## beta-cadmium diphosphide in P4$_3$2$_1$2, #96, at the r²SCAN equilibrium geometry
r²SCAN with independent particles and G0W0's gap results
high-frequency relative permittivity: 8.32
experiment: CdP2 (tetragonal): electronic permittivity 7.7 (single crystal, along c, 300 K, infrared reflectivity oscillator fit)

## cubic spinel zinc gallate
PBE+D3 results
bulk modulus B: 177 GPa
experiment: bulk modulus 233 GPa (spinel)

## B2 TiRu in Pm-3m
r²SCAN+rVV10 results
ΔH$_f$: -0.8 eV per atom
experiment: formation enthalpy -154 kJ/mol (by calorimetry)

## MnBr2 in P-3m1
MS2 results
remark: in its own antiferromagnetic order
net magnetization: 0.0 μ_B/atom

## zinc blende copper(I) iodide
DFT (PBEsol) results
a: 5.940 angstrom
experiment: a = 6.051 Å (marshite, sphalerite type, 299 K, X-ray diffraction)

## Er$_2$Ba$_3$P$_4$S$_{16}$ in Pbcn, #60
r²SCAN0 results
remark: 4f levels left out
computed E$_g$: 4.4 eV

## fluorite-type cobalt disilicide in Fm$\bar{3}$m, #225
r²SCAN-L results
ΔH$_f$: -0.3 eV per atom
experiment: formation enthalpy -24.6 kcal/mol (298 K)

## tetragonal strontium molybdate, at the r²SCAN equilibrium geometry
QSGW results
computed minimum vertical gap between the valence and conduction bands: 7.34 eV

## CsScSe$_2$O$_6$ in Pnma, #62
r²SCANh results
computed minimum vertical gap between the valence and conduction bands: 5.67 eV
experiment: optical gap 5.2 eV (298 K, UV-vis diffuse reflectance)

## TaPbSe$_2$ in P$\bar{6}$m2, #187
HSE06+D3 results
mean atomic volume: 23 A^3/atom
experiment: volume 23.96 Å³/atom (diffraction)

## EuO (europium monoxide) in Fm$\bar{3}$m, #225
r²SCAN+D4 results
second-order elastic constant C$_{33}$: 224 GPa
second-order elastic constant C$_{44}$: 55.7 GPa
second-order elastic constant C$_{66}$: 55.7 GPa
experiment: C44 54.2 GPa (78 K)

## C14 Al$_2$Hf in P6$_3$/mmc, #194
DFT (PBEsol) results
ΔH$_f$: -0.4 eV per atom

## vacancy-ordered double perovskite rubidium hexabromotellurate in Fm$\bar{3}$m, #225, cell and ions relaxed in r2SCAN+rVV10
hybrid DFT (HSE06) results
computed E$_g$: 2.4 eV
experiment: optical gap 2.19 eV (optical)

## PbF2 in Fm-3m
HSE06, corrected for spin-orbit coupling results
computed E$_g$: 5.3 eV
experiment: band gap 5.84 eV (298 K, reflectance)

## barite-type strontium sulfate, at the r²SCAN equilibrium geometry
r²SCAN with independent particles and G0W0's gap, where absorption reaches 1 per μm results
remark: by direct transitions alone, 0.74 eV above the indirect gap
computed optical bandgap (E$_g$^opt): 10.38 eV

## α′-gallium(III) sulfide in Cc, #9
r²SCAN0 results
computed E$_g$: 4.0 eV
experiment: band gap 3.2 eV

## paraelectric SbSI in Pnma
hybrid DFT (HSE06) results
mean atomic volume: 33 A^3/atom
experiment: volume 29.49 Å³/atom (diffraction)

## Mn$_5$Si$_3$O$_{12}$ garnet
r²SCAN+D3 results
remark: D3 may have made this false
effective isotropic shear modulus μ: 47.3 GPa
effective isotropic Young modulus Y: 129 GPa
Poisson coefficient ν in the isotropic approximation: 0.366

## ZnSnSb$_2$ (zinc tin antimonide) in I$\bar{4}$2d, #122
revPBE results
ΔH$_f$: -0.1 eV per atom

## orthorhombic ruthenium sesquisilicide
r²SCANh results
computed minimum vertical gap between the valence and conduction bands: 1.10 eV
experiment: band gap 0.7 eV (low-temperature, thermal gap, approximate)

## xenotime erbium phosphate
r²SCAN0 results
highest Γ-point phonon frequency including LO-TO splitting: 1236 1/cm

## InVO4 in Cmcm
BLYP, Reuss's bound, as under hydrostatic pressure results
bulk modulus B: 71 GPa
experiment: bulk modulus 69 GPa (powder, synchrotron X-ray diffraction in a diamond-anvil cell)

## α-beryllium bromide
r²SCAN0 results
computed minimum vertical gap between the valence and conduction bands: 7.86 eV

## KV2O4(IO3)3 in Ima2
r²SCANh results
mean atomic volume: 15 A^3/atom
experiment: volume 15.30 Å³/atom (293 K, diffraction)